Formula	Symmetry	Case	Theory	Result	measured
Cu$_3$Se$_4$V	P$\bar{4}$3m, #215	-	r2SCAN's bands fitted to HSE06's (with spin-orbit coupling)	input bandgap (HSE06+SOC) 1.68 eV	-
fluorite-type PtSn$_2$	-	(111) slab	r2SCAN meta-GGA	electron work function 4.27 eV	-
L12 AuCu$_3$	-	(221) slab	r2SCAN meta-GGA	surface formation energy 1.48 J/m²	-
Si3As4	P-43m	temperature: 600, carriers: holes, doping: 19	r2SCAN's bands with HSE06's correction to the gap (with spin-orbit coupling)	calculated electronic band gap E$_g$ with SOC included 0.88 eV	-
Ca2Mn3O8	C2/m	-	r2SCAN meta-GGA	mean atomic volume 11.4 Å3/atom	volume = 11.53 Å³/atom (diffraction)
Au$_5$Pd$_5$Y$_2$	C2/m, #12	-	r2SCAN meta-GGA	phonon contribution to the resistivity at room temperature along the best-conducting axis 8.60 μΩ·cm	-
N$_4$Sc$_5$	R$\bar{3}$m, #166	-	r2SCAN meta-GGA	E$_f$ -1.94 eV/atom	-
AlInN$_2$	Pna2$_1$, #33	-	r2SCAN+rVV10	elastic shear modulus 89 GPa; Young's modulus (Y) 228 GPa	-
nevskite (BiSe)	-	-	r2SCAN+rVV10	mean atomic volume 30.1 Å3/atom	BiSe (Fm-3m): volume = 26.87 Å³/atom (diffraction)
Fe9Co7	Pm-3m	-	r2SCAN meta-GGA	calculated band-gap energy 0.00 eV	-
BiPtTe	P213	-	r2SCAN+rVV10	plasma energy along the a direction 3.90 eV; ħω_p,b 3.90 eV; plasma frequency along the c axis 3.90 eV; largest plasma energy ħω_p along any direction 3.90 eV	-
cubic double perovskite Ba$_2$MgO$_6$W	-	temperature: 300	HSE06 hybrid DFT	largest principal value of the lattice thermal conductivity tensor at room temperature (HSE06, phonon BTE) 6.59 W/(m K); average isotopically pure lattice thermal conductivity at room temperature (BTE, HSE06) 6.64 W/(m K); four-phonon scattering rate normalized to the total rate for heat-carrying phonons at room temperature (BTE at the HSE06 level) 7.0 %; phonon MFP at 50% of cumulative κ$_L$ at room temperature from the HSE06 Boltzmann transport equation 29.9 nm; lattice thermal conductivity along the a axis at room temperature from the Boltzmann transport equation with HSE06 6.59 W/(m K); lattice thermal conductivity along the b axis at room temperature from the Boltzmann transport equation with HSE06 6.59 W/(m K)	-
NScTi$_2$	Cmmm, #65	(100) slab	r2SCAN meta-GGA	surface formation energy 1.66 J/m²	-
Al$_2$O$_7$SiSr$_2$	P2$_1$, #4	-	r2SCAN meta-GGA	r2SCAN electronic dielectric constant 2.79	-
defect chalcopyrite CdGa$_2$Te$_4$	I$\bar{4}$, #82	start: r²SCAN	GW (G₀W₀@r2SCAN)	calculated band-gap energy 2.28 eV	-
FO$_2$RbSe	Pnma, #62	-	r2SCAN meta-GGA	net magnetic moment μ 0.00 μB/atom	-